## IrAsTe (space group No. 14), (010) face, 12.3 Å thick film
HISS+SOC results
VBM depth below vacuum: 5.2 eV

## lithium azide (space group No. 166), (11-20) face, 6.5 Å thick film
TM results
VBM depth below vacuum: 6.1 eV

## YScInN<sub>3</sub> (space group No. 129), (100) face, 9.9 Å thick film
HSE06 results
VBM depth below vacuum: 4.2 eV

## KTcO<sub>3</sub> (space group No. 11), (001) face, 13.0 Å thick film
r2SCAN results
VBM depth below vacuum: 3.8 eV

## wolframite-type magnesium tungsten oxide, (001) face, 7.4 Å thick film
PBEsol results
VBM depth below vacuum: 6.9 eV

## tin(II) selenide (space group No. 139), (110) face, 9.1 Å thick film
HSE06 results
VBM depth below vacuum: 4.6 eV
measured: SnSe (orthorhombic (GeS-type, Pnma)): ionisation energy = 4.92 eV ((100) face, XPS secondary cut-off)

## In3GaAl2N6 (space group C2), (100) surface, 14.9 Å film
HSEsol results
VBM depth below vacuum: 5.9 eV

## Ruddlesden-Popper Ba<sub>2</sub>ZrO<sub>4</sub>, (100) face, 6.3 Å thick film
HSE06 results
VBM depth below vacuum: 4.4 eV

## ScBiO<sub>3</sub> (space group No. 14), (001) face, 3.8 Å thick film
PBEsol results
VBM depth below vacuum: 6.0 eV

## Be<sub>2</sub>HgZn<sub>3</sub>S<sub>6</sub> (space group No. 5), (100) face, 16.7 Å thick film
r2SCAN results
VBM depth below vacuum: 6.2 eV

## Cu2CdGeSSe3 (space group Cm), (010) surface, 8.0 Å thick film
PBEsol results
VBM depth below vacuum: 5.4 eV

## In<sub>5</sub>Ga<sub>3</sub>Te<sub>2</sub>Se<sub>6</sub> (space group No. 8), two-dimensional crystal, 1 ML
rVV10 results
VBM depth below vacuum: 5.8 eV